PBEsol run on HgZnSSe [R3m], (11-20) surface, 12.2 Å film finished: E_vac − E_VBM = 5.64 eV
PBE run on tetragonal HfNbO4 [P-4m2, No. 115] (remark: doubtful) finished: density of electronic states g(E) within roughly 0.4 eV on either side of the Fermi level = 0.517 states/eV per atom
r2SCAN run on Ga4Al4P3As5 [Pm], neutral Al-on-As antisite (site 1 of 5), 32-atom cell, from the pure elements (remark: doubtful: it includes the strain energy of another functional's geometry) finished: ΔE_f = 3.51 eV
SCAN run on Au2ZnSiO4 [P-3m1], S substituting for O (3-fold site), 1 in 16 (remark: doubtful) finished: density of electronic states g(E) within roughly 0.4 eV on either side of the Fermi level = 0.515 states/eV per atom
PBEsol run on (10-10)-oriented delta′-NbN surface [P6_3/mmc, No. 194], film thickness 10.2 Å finished: mean nearest-neighbour (NN) spacing = 2.147 Å, distance between the top and bottom atomic planes of the slab = 9.001 Å, smallest interatomic separation = 2.113 Å
PBEsol run on (11-20)-oriented CuPt-ordered GaP0.5As0.5 surface, film thickness 7.8 Å finished: E_vac − E_VBM = 5.15 eV
WC run on (100)-oriented D022 VNi3 surface, film thickness 7.1 Å (remark: doubtful: it includes the strain energy of another functional's geometry) finished: γ_surf = 3.30 J m-2
r2SCAN run on monoclinic HfGe2SiO8 [Pm, No. 6] finished: mean atomic volume = 9.7 A^3/atom
PBEsol run on orthorhombic ordered Ge0.5Si0.5O2 [Pmn2_1, No. 31] finished: mean atomic volume = 8.7 A^3/atom
HSE06@PBE run on monoclinic Pb3CdTe4 [C2/m, No. 12] finished: theoretical E_gap = 0.57 eV
PBE run on TaC, (110)-oriented film, film thickness ~9 Å finished: density of electronic states g(E) within roughly 0.2 eV on either side of the Fermi level = 0.377 states/eV per atom
PBEsol run on (001)-oriented rock-salt ScSe surface [Fm-3m, No. 225], film thickness 8.1 Å finished: workfunction = 3.04 eV
r2SCAN+D3(BJ) run on MoSSe [Cm], sheet, 3 layers finished: mean nearest-neighbour (NN) spacing = 2.440 Å, thickness between the outermost atoms = 16.12 Å, average layer-to-layer distance = 6.383 Å
PBEsol+D3(BJ) run on trigonal ordered GaTe0.25Se0.75 [P3m1, No. 156], chlorine substitutional on selenium (site 2 of 3), 1 in every 12 substituted (remark: doubtful: it includes the strain energy of another functional's geometry) finished: substitutional energy = 0.45 eV
PBE+D3 run on trigonal In4Al2As3Sb3 [P3m1, No. 156], tin substitutional on antimony (site 3 of 3), 1 in every 9 substituted finished: theoretical gap between the highest occupied and lowest unoccupied levels = 0.000 eV
MACE-MPA-0 (machine-learned potential) run on monoclinic FePS3 [C2/m, No. 12], nanosheet, layer count 1 (remark: doubtful: it includes the strain energy of another functional's geometry) finished: ΔH_f = -0.24 eV/atom
PBEsol run on (100)-oriented orthorhombic TiSi surface [Cmmm, No. 65], film thickness 7.2 Å (remark: doubtful) finished: density of electronic states g(E) within roughly 0.2 eV on either side of the Fermi level = 0.702 states/eV per atom
PBE+rVV10L+U run on V3CrO4Br4, sheet (remark: doubtful: the run may have ended in a false, metastable or unconverged electronic or spin state) finished: workfunction = 5.55 eV
PBEsol run on (010)-oriented monoclinic Bi4PO4Cl surface [C2/m, No. 12], film thickness 7.7 Å finished: mean nearest-neighbour (NN) spacing = 2.272 Å, distance between the top and bottom atomic planes of the slab = 6.000 Å, smallest interatomic separation = 2.068 Å
GLLB-SC run on monoclinic ordered BaNCSI0.5Cl0.5 [Pm, No. 6] (remark: doubtful) finished: hole conductivity effective mass (directional harmonic mean) = 1.990 m₀
r2SCAN run on monoclinic ordered Zr0.5Ti0.5Se2 [P2/m, No. 10], neutral selenium vacancy (next to 2 Ti and 1 Zr), biaxially strained by +2.4% in the (100) plane, cell of 24 atoms finished: density of electronic states g(E) within roughly 0.4 eV on either side of the Fermi level = 0.367 states/eV per atom
PBEsol run on orthorhombic HfTaNbC3 [Imm2, No. 44] finished: lattice constant a = 3.176 Å, unit-cell parameter b = 4.495 Å, unit cell dimension c = 9.531 Å, crystal density = 11.92 g cm⁻³, mean nearest-neighbour (NN) spacing = 2.235 Å, smallest interatomic separation = 2.226 Å
PBE+D3(BJ) run on orthorhombic NbWSe4 [Pmmn, No. 59], neutral lithium interstitial, pure-element reservoirs, 24-atom supercell finished: ΔE_f = -1.75 eV
r2SCAN run on monoclinic WO3 [P2_1/c, No. 14], neutral oxygen vacancy (site 6 of 6), simulation box of 32 atoms finished: maximum atomic displacement in the host lattice = 0.239 Å
SevenNet-l3i5 (machine-learned potential) run on 2H-SiC [P6_3mc, No. 186] finished: mean atomic volume = 10.5 A^3/atom [experimental value: volume = 10.34 Å³/atom (diffraction)]
LDA (VWN) run on AuCuSn2, (10-10)-oriented film, approx. thickness 8 Å, Sb instead of the outermost Sn finished: theoretical E_gap = 0.00 eV
r2SCAN+D3(BJ) run on rhombohedral Bi3As5 [R3m, No. 160] finished: density of electronic states g(E) within roughly 0.4 eV on either side of the Fermi level = 0.150 states/eV per atom, enthalpy of mixing ΔH_mix with respect to pure R-3m bismuth and R-3m arsenic = -7.767 meV atom⁻¹
revPBE run on orthorhombic PtSi [Pnma] finished: density of electronic states g(E) within roughly 0.4 eV on either side of the Fermi level = 0.260 states/eV per atom
PET-MAD-S 1.6 (machine-learned potential) run on rhombohedral Ca2N [R-3m, No. 166] finished: ΔH_f = -0.90 eV/atom
r2SCAN run on cubic ordered AlSb0.75As0.25 [P-43m, No. 215] finished: electron effective mass = 0.18 m₀
TPSS run on trigonal ordered InSe0.5S0.5 [P3m1, No. 156], nanosheet, layer count 1 (remark: doubtful) finished: electron affinity = 4.47 eV
PBEsol run on BiGaO3 [R3c] finished: lattice constant a = 5.519 Å, unit cell dimension c = 13.65 Å, crystal density = 9.036 g cm⁻³, mean nearest-neighbour (NN) spacing = 2.016 Å, smallest interatomic separation = 1.939 Å